Calculated properties

TiSSe (space group P63mc)
functional: optB88-vdW
V/N: 21.6 Å³/atom

ordered Al0.125In0.25Ga0.625As (space group Cm, monoclinic)
functional: MACE-MPA-0 (machine-learned potential)
V/N: 25.1 Å³/atom

HfMo2ScW2 (space group Imm2, orthorhombic)
functional: optB88-vdW
V/N: 18.3 Å³/atom

ordered Mg0.5Hg0.5S (space group P-4m2, tetragonal)
functional: PBEsol+D3(BJ)
V/N: 23.7 Å³/atom

ordered Sn0.25Ge0.75 (space group Pmn2_1, orthorhombic)
functional: PET-OMat-S (machine-learned potential)
V/N: 26.9 Å³/atom

C2CdInSc (space group P-4m2, tetragonal)
functional: r²SCAN
V/N: 17.1 Å³/atom

CoNi2Si6 (space group Immm, orthorhombic)
functional: PBE
V/N: 13.1 Å³/atom

C2Nb3 (space group P4/mbm, tetragonal)
functional: PBEsol
V/N: 11.8 Å³/atom

GaF3 (space group R-3c)
functional: PBEsol
V/N: 11.8 Å³/atom
experimental value: volume 11.77 Å³/atom (293 K, diffraction)

Al3CoCuNi (space group Amm2, orthorhombic)
functional: PBEsol
V/N: 11.9 Å³/atom

Ag2Li2Sc (space group C2/m, monoclinic)
functional: PET-OMAD-S (machine-learned potential)
V/N: 16.8 Å³/atom

CoIrMn2Si2 (space group Pmc2_1, orthorhombic)
functional: LDA
V/N: 12.0 Å³/atom